{"compound": "Cs2NaNiO4", "space_group": "P21/m, monoclinic", "method": "r2SCAN+rVV10", "energy of formation [eV per atom]": -1.3}
{"compound": "As3KMn2Zn2", "space_group": "P-4m2, tetragonal", "method": "DFT (r2SCAN)", "energy of formation [eV per atom]": -0.5}
{"compound": "NiWO4", "space_group": "P2/c", "method": "r2SCAN+rVV10", "energy of formation [eV per atom]": -2.0, "experimental value": "formation enthalpy -1127 kJ/mol"}
{"compound": "manganese(II) iodide", "space_group": "Ibam, orthorhombic", "method": "r2SCAN+U+rVV10", "energy of formation [eV per atom]": -0.8, "experimental value": "MnI2 (P-3m1): formation enthalpy -59.3 kcal/mol (298 K)"}
{"compound": "Au3KS2", "space_group": "P-3m1, trigonal", "method": "HSEsol", "energy of formation [eV per atom]": -0.5}
{"compound": "CsKO3Sn2", "space_group": "R32, rhombohedral", "method": "r2SCAN+rVV10", "energy of formation [eV per atom]": -1.6}
{"compound": "nickel manganite", "space_group": "Fdd2, orthorhombic", "method": "r2SCAN+U", "energy of formation [eV per atom]": -1.7}
{"compound": "F3Mg2O3Ta", "space_group": "Cm, monoclinic", "method": "DFT (r2SCAN)", "energy of formation [eV per atom]": -3.4}
{"compound": "O6Ta3V", "space_group": "R-3, rhombohedral", "method": "DFT-PBE", "energy of formation [eV per atom]": -2.3}
{"compound": "La2NaO6Ru", "space_group": "P21/c, monoclinic", "method": "r2SCAN+rVV10", "energy of formation [eV per atom]": -2.7}
{"compound": "Br3Cl3Mo2", "space_group": "Amm2, orthorhombic", "method": "r2SCAN+U+rVV10", "energy of formation [eV per atom]": -1.1}
{"compound": "Na2AgCd2O2F3", "space_group": "I4mm", "method": "DFT (r2SCAN)", "energy of formation [eV per atom]": -1.9}